- C<sub>12</sub>H<sub>14</sub>N<sub>4</sub>O<sub>6</sub>Cd (No. 2): PBEsol+D3 calculated band gap 2.42 eV
- HfPt<sub>2</sub>S<sub>2</sub>Se<sub>4</sub> (No. 156): HSE06+D3 calculated band gap 0.77 eV
- Sc<sub>6</sub>In<sub>2</sub>N (No. 225), +1.5% biaxial strain in the (111) plane: DFT (r2SCAN) lattice constant a 9.087 Å, density 4.546 g/cm³, mean distance to the nearest neighbour 2.430 Å, shortest distance from Sc to its first shell of neighbours 2.212 Å, longest distance from Sc to its first shell of neighbours 2.212 Å, strain normal to the (111) plane -0.621 %
- alpha-SnO (P4/nmm), +3.6% shear strain between [001] and [110]: HSE06+D3(BJ) calculated band gap 0.33 eV [measured: unstrained SnO (P4/nmm): band gap = 0.7 eV]
- ZrNi2Ge (P63/mmc), +2.4% biaxial strain in the (0001) plane: DFT (r2SCAN) lattice constant a 4.126 Å, lattice constant c 7.971 Å, density 7.948 g/cm³, mean distance to the nearest neighbour 2.522 Å, shortest distance from Ni to its first shell of neighbours 2.475 Å, longest distance from Ni to its first shell of neighbours 2.735 Å
- chalcopyrite CuAlS2 (I-42d), +1% biaxial strain in the (001) plane, other dimensions held: hybrid DFT (HSE06) calculated smallest direct gap 3.100 eV, hole mass (harmonic mean over directions) 0.812 m_e, energy relative to the unstrained cell 1.253 meV/atom, mean in-plane stress, positive in tension 1.396 GPa [measured: unstrained CuAlS2 (I-42d): hole mass = 1.1 m_e (single crystal, heavy holes, topmost valence band V1, from exciton translation mass 1.0-1.3, exciton reflectivity analysis); unstrained CuAlS2 (chalcopyrite, I-42d): band gap = 3.49 eV (300 K, direct, electroreflectance)]
- Sr<sub>2</sub>CaNAs (No. 123): B1WC calculated smallest direct gap 1.031 eV
- V2CrC6 (P6/mmm), on the lattice of V2CrB6: PBEsol+DMFT largest lasting moment of a d shell in the paramagnet 0.652 μB, largest instantaneous moment of a d shell 1.919 μB, mass enhancement of the quasiparticles 1.478
- ZnTiCl6 (R-3): MS-B86bl mean electron effective mass 1.52 electron masses
- Al<sub>3</sub>ScO<sub>6</sub> (No. 148): DFT (r2SCAN) (remark: doubtful) hole mass (harmonic mean over directions) 3.515 m_e
- ordered AlP<sub>0.25</sub>As<sub>0.75</sub> (No. 38): PET-OMAD-S (machine-learned potential) formation energy -0.46 eV per atom
- CrOs<sub>3</sub> (No. 59): MACE-MPA-0 (machine-learned potential) formation energy -0.02 eV per atom